Simulation summary

Sn2GeSi3N8 in Pm, -0.5% biaxial strain in the (001) plane | PET-OMAD-S (machine-learned potential) | volume 12.5 Å³/atom
ε-iron monosilicide in P213, No. 198 | PBE | volume 11.1 Å³/atom
strontium aluminum tin oxide (SrAl2SnO6) in R32, No. 155 | rigid-ion Morse (force field) | volume 10.5 Å³/atom
L12 Pt3Ga in Pm-3m, No. 221 | PBEsol | volume 14.7 Å³/atom; vs measured: Pt3Ga (P4/mbm): volume 14.76 Å³/atom (diffraction)
bismuth monoselenide in P21/c, No. 14 | PBE+D3(BJ) | volume 29.6 Å³/atom; vs measured: BiSe (Fm-3m): volume 26.87 Å³/atom (diffraction)
Cu1 F1 I2 V1 in C2/m, No. 12, pressurized to 6 GPa | SevenNet-l3i5 (machine-learned potential) | volume 21.4 Å³/atom
Mo2 S3 Se1 in P3m1, No. 156 | GFN1-xTB (tight binding) (remark: doubtful: it relaxed to a cell whose proportions differ from the given one's by over 8%) | volume 18.5 Å³/atom
AgNiZn intermetallic in P-62m, No. 189 | r2SCAN | volume 14.2 Å³/atom
lanthanum aluminum tantalum sulfide (LaAlTa2S8) in Cm, No. 8 | PBE | volume 24.1 Å³/atom
Mo2Sn3S10 in C2/m, +2.4% uniaxial strain along [010] | rev-vdW-DF2 | volume 21.3 Å³/atom
C5 Ge1 Si5 Sn1 in R3, No. 146, (0001) plane strained biaxially by +1% | PET-OMAD-S (machine-learned potential) | volume 12.8 Å³/atom
AlGaCO in R3m, at 10 GPa | MACE-MPA-0 (machine-learned potential) | volume 11.5 Å³/atom
lithium tantalum niobium oxide (Li2TaNbO6) in R3, No. 146 | PET-OMat-S (machine-learned potential) | volume 10.9 Å³/atom
Nb4V2Ir6Zn intermetallic in R-3m, No. 166 | PBE | volume 15.8 Å³/atom
TaVO5 in Pmn21, +1.6% biaxial strain in the (010) plane | WC | volume 13.1 Å³/atom; vs measured: unstrained TaVO5 (Pnma): volume 16.19 Å³/atom (diffraction)
Ga4Se3Te3 in Cm | PBE+D3(BJ) | volume 24.5 Å³/atom